We ran DFT (LDA) on h-boron nitride (space group P63/mmc, hexagonal) and found that its volume is 9 Å³ per atom. Experiment gives BN (P63/mmc) a volume of 9.04 Å³/atom (diffraction). We ran DFT (r2SCAN) on Ba2Ta2O7 (space group Imma, orthorhombic) (+0.75% biaxial strain parallel to (010)) and found that its volume is 15 Å³ per atom. We ran DFT (r2SCAN) on MnCo3O6 (space group Cmmm, orthorhombic) and found that its largest spin moment on one atom is 3.820 μB. When monoclinic tungsten trioxide (space group P21/c, monoclinic) (+0.8% uniaxial strain parallel to [001]) is calculated with revTPSS (remark: doubtful: the cells may differ in a second way, such as a distortion that only some of them made, so their differences needn't come from the stated change), the mean electron effective mass is 0.37 electron masses. When unstrained WO3 (P21/c) is measured, the electron mass is 0.9 m_e (298 K, approximate value). When ordered Mg0.75Zn0.25Se (space group P-43m, cubic) is calculated with HSE06+D3(BJ), the calculated band gap is 3.1 eV. We ran DFT (r2SCAN) on δ-AuSn (space group P63/mmc, hexagonal) and found that its formation energy is -0.2 eV per atom. In experiments on it, the formation enthalpy is -30.45 kJ/mol (Δ, 273 K). When cubic SnTiO3 (space group Pm-3m) is calculated with DFT-PBEsol, the bulk modulus is 192 GPa. Experiment gives SnTiO3 (R-3) a bulk modulus of 23 GPa (synchrotron powder diffraction in a diamond anvil cell to 19 GPa). We ran DFT (r2SCAN) on ordered ZnS0.5Se0.5 (space group R3m, rhombohedral) and found that its hole mass (harmonic mean over directions) is 0.365 m_e. We ran DFT-PBEsol on ScZnTlC2 (space group P-4m2, tetragonal) (remark: doubtful) and found that its density of states within about 0.2 eV of the Fermi level is 0.240 states/eV per atom. When In2AlPAs2 (space group Cm, monoclinic) is calculated with DFT (LDA), the lattice constant a is 13.60 Å, the lattice constant b is 4.119 Å, the lattice constant c is 5.812 Å, the density is 4.928 g/cm³, the mean distance to the nearest neighbour is 2.438 Å and the β of the conventional cell is 115.1 °. We ran WC on PtNi3 (space group Pmmm, orthorhombic) and found that its net magnetic moment is 0.6 μB per atom. In the lab, Ni0.75Pt0.25 (alloy) shows a saturation moment per atom of 0.44 μB. When ordered Mg0.75Zn0.25O (space group R-3m, rhombohedral) is calculated with DFT-PBEsol (remark: without LO-TO splitting), the highest zone-center phonon frequency is 649 cm⁻¹. We ran TASK on rocksalt lithium hydride (+2% uniaxial strain parallel to [111]) and found that its calculated smallest direct gap is 5.377 eV. When MnFe2Ni (space group P4/mmm, tetragonal) (-1% uniaxial strain parallel to [001]) is calculated with DFT (LDA) (remark: doubtful), the mean transverse strain is 0.326 %. We ran HSE06@PBE on Cs4GaNbBr12 (space group R-3m, rhombohedral) (+1% uniaxial strain parallel to [1-100]) and found that its calculated band gap is 1.8 eV. We ran r2SCAN+rVV10 on B2 ruthenium aluminide (space group Pm-3m, cubic) (remark: without LO-TO splitting) and found that its highest zone-center phonon frequency is 328 cm⁻¹.